DFT results

RbAuSe2O8 (space group No. 2) by HSE06 → volume per atom 17.4 Å³ per atom [observed: RbAuSe2O8 (C2/m): volume 15.55 Å³/atom (diffraction)]
VIrMn (space group No. 194) by HSE06 → lowest optical-branch frequency at the BZ center (negative for an imaginary mode) -418.5 cm⁻¹
SrNi2Zn3 (space group No. 191) by HISS → theoretical band gap 0.00 eV
beta-brass (ZnCu) by SOGGA → density of electronic states g(E) within roughly 0.4 eV on either side of the Fermi level 0.238 states/eV per atom, highest zone-center phonon frequency of the computed cell 242.7 cm⁻¹
NiCN2 (space group No. 187), at 16 GPa by LDA+U → maximum local spin moment 1.452 μB
ScAgSe2 (space group No. 164) by BEEF-vdW → volume per atom 22.7 Å³ per atom
Al2Ge4O11 (space group No. 2) by PBEsol → electron effective mass 0.42 m₀
MgGdPtGe2 (space group No. 119) by r2SCAN → K0 106 GPa
CoAl (space group No. 198) by PBEsol+DMFT → largest long-lived d-shell local moment in the paramagnetic state 0.223 μB, maximum equal-time d-shell moment 1.351 μB
Zr2ZnIn (space group No. 47) by HSE06 → theoretical band gap 0.00 eV
MnRh2Ga (space group No. 225), [001] axis strained uniaxially by +0.75% by r2SCAN+rVV10 → volume per atom 13.5 Å³ per atom
ScBi3Se4Te2 (space group No. 8) by r2SCAN+D3(BJ) → hole eff. mass (directional harmonic avg.) 0.631 m₀
GaAlB2As4 (space group No. 38) by OFR2 → ΔEf -0.09 eV atom⁻¹
HgIn4Sb4Se (space group R3m) by GAM → ΔEf -0.08 eV atom⁻¹
CoZn5 (space group R32) by HISS → theoretical band gap 0.00 eV
CsKIn2Pb2 (space group P4mm), +2.25% shear strain between [100] and [001] by PBEsol (remark: doubtful) → density of electronic states g(E) within roughly 0.2 eV on either side of the Fermi level 0.167 states/eV per atom
TiAuAl (space group F-43m) by evGW0@r2SCAN → theoretical minimum direct band gap 1.494 eV
TiPtO4 (space group No. 109) by vdW-DF2 (remark: doubtful: it includes the strain energy of another functional's geometry) → ΔEf -2.05 eV atom⁻¹
LiSrCuF6 (space group No. 149), [1-100] axis strained uniaxially by +0.75% by SevenNet-0 (machine-learned potential) → lowest optical-branch frequency at the BZ center (negative for an imaginary mode) 82.51 cm⁻¹
CuAuAg4 (space group No. 12) by HISS → volume per atom 16.8 Å³ per atom
NaMgBN2 (space group No. 119) by LDA (remark: doubtful: it includes the strain energy of another functional's geometry) → ΔEf -0.87 eV atom⁻¹
BTaO4 (space group F-43m) by AM05 (remark: doubtful) → hole eff. mass (directional harmonic avg.) 1.881 m₀
MgAg2ZrSe4 (space group No. 121) by CAM-B3LYP → theoretical band gap 5.15 eV
NbCo4Al (space group No. 216), [001] axis strained uniaxially by -1.5% by PBEsol → density of electronic states g(E) within roughly 0.2 eV on either side of the Fermi level 1.226 states/eV per atom, elastic strain energy 1.858 meV per atom, σ (uniaxial, tension positive) -3.384 GPa